compound & space group & theory & computed VBM–CBM gap [eV] & expt. \\
\hline
monoclinic Sn$_{2}$SiS$_{4}$ & P2/c & HSE06 & 1.6 & Sn2SiS4 (monoclinic, P21/c): band gap 2.0 eV \\
RePdAl2 & Fm-3m & r²SCAN & 0.0 & - \\
CsSrHTe & P-6m2 & HSE06 & 2.8 & - \\
monoclinic Be$_{2}$Li$_{3}$I$_{7}$ & C2 & HSE06 & 4.7 & - \\
rhombohedral HgPbS$_{2}$ & R$\bar{3}$m & r²SCAN & 0.3 & - \\
tetragonal SrCsAs & P4/nmm & HSE06 & 1.6 & - \\
rhombohedral germanium telluride & - & HSE06 & 0.8 & optical gap 0.8 eV (crystalline, approximate absorption edge, probably Burstein-shifted above the true gap) \\
orthorhombic Ag$_{5}$PS$_{4}$Cl$_{2}$ & Amm2 & r²SCAN & 1.8 & optical gap 2.71 eV (at room temperature, by diffuse reflectance) \\